Computed values

| Compound | Space group | Case | Method | Remark | Volume [Å³ per atom] | measured |
|---|---|---|---|---|---|---|
| NbO<sub>6</sub>Pb<sub>2</sub>Ti | P4/mmm | 5 GPa | PET-OMAD-S (machine-learned potential) | - | 12.3 | - |
| LiRh | P-6m2 | biaxially strained by -3% in the (0001) plane | LDA | - | 12.0 | - |
| O<sub>12</sub>SeW<sub>3</sub> | Pmm2 | - | SevenNet-l3i5 (machine-learned potential) | - | 13.9 | - |
| Al<sub>4</sub>AuCu | Cccm | under uniaxial strain of +1.2% in the [100] direction | PBE | - | 16.4 | - |
| Cu<sub>2</sub>KO<sub>3</sub>Rb | R-3m | - | LDA | - | 22.2 | - |
| In<sub>2</sub>O<sub>7</sub>Si<sub>2</sub> | C2/m | - | LDA | - | 11.7 | volume = 11.89 Å³/atom (300 K, diffraction) |
| B2 NbRu | Pm-3m | - | PBEsol | - | 15.4 | volume = 16.14 Å³/atom (diffraction) |
| Fe<sub>2</sub>Ni | Fd-3m | - | MEAM (force field) | - | 12.2 | - |
| Si | - | - | spline MEAM (force field) | - | 20.0 | volume = 20.02 Å³/atom (diffraction) |
| cuprite (Cu<sub>2</sub>O) | - | - | r2SCAN | - | 12.9 | volume = 12.97 Å³/atom (diffraction) |
| HgPbSeTe | R3m | - | LDA | - | 27.2 | - |
| In<sub>2</sub>N<sub>4</sub>ScY | Cm | - | MACE-MPA-0 (machine-learned potential) | - | 13.1 | - |
| WMoN2 | Pnnm | - | PET-OMat-S (machine-learned potential) | - | 10.1 | - |
| HgP<sub>2</sub>Ru | R3m | - | SevenNet-0 (machine-learned potential) | - | 21.2 | - |
| MnCu6Fe2F18 | P321 | - | PBE+U | - | 12.7 | - |
| SnSSe | P3m1 | - | CHGNet 0.3.0+D3(BJ) (machine-learned potential) | - | 23.4 | - |
| ordered Mg<sub>3</sub>Sb<sub>1.5</sub>As<sub>0.5</sub> | R-3m | 4 GPa | TPSS | - | 25.8 | - |
| Mn<sub>2</sub>PbSb | P-6m2 | biaxially strained by -1% in the (0001) plane | PET-OMat-S (machine-learned potential) | - | 21.4 | - |
| Mg2Ag3In3 | P-6m2 | -1.2% biaxial strain in the (0001) plane | PET-OMat-S (machine-learned potential) | - | 20.8 | - |
| Ni2Au3Al3 | P4mm | - | PBEsol | - | 14.4 | - |
| Mn<sub>3</sub>O<sub>9</sub>Rb<sub>2</sub>Sn | P6<sub>3</sub>/m | - | PBE+U | - | 16.9 | - |
| YSc2InN4 | I4/mmm | +0.75% uniaxial strain along [100] | PBEsol | - | 12.5 | - |
| anti-Ruddlesden–Popper Ba4As2O | I4/mmm | +1.6% biaxial strain in the (100) plane | PBEsol+D3 | - | 32.5 | - |
| Co<sub>2</sub>IrNi | Pmm2 | - | PET-OMat-S (machine-learned potential) | - | 11.9 | - |
| Al<sub>2</sub>Ga<sub>6</sub>Se<sub>7</sub>Te | P3m1 | 8 GPa | PBE+D3(BJ) | - | 21.6 | - |
| calcite-type manganese(II) carbonate | - | - | PBEsol | not the ground state | 10.1 | volume = 10.32 Å³/atom (diffraction) |
| CCd<sub>2</sub> | Fm-3m | - | r2SCAN | - | 16.6 | - |
| CdSe | P63/mmc | - | r2SCAN | - | 27.4 | CdSe (P63mc): volume = 28.05 Å³/atom (diffraction) |
| ZrWN2 | P-6 | - | PBE | - | 11.9 | - |
| HfO<sub>6</sub>Pb<sub>2</sub>Zr | Fm-3m | - | PBEsol | - | 14.0 | - |
| Al<sub>2</sub>CaSi<sub>2</sub> | P-3m1 | - | PBE | - | 21.2 | volume = 21.11 Å³/atom (diffraction) |
| Li<sub>2</sub>NbO<sub>6</sub>Ta | C2 | - | PBE | - | 12.5 | - |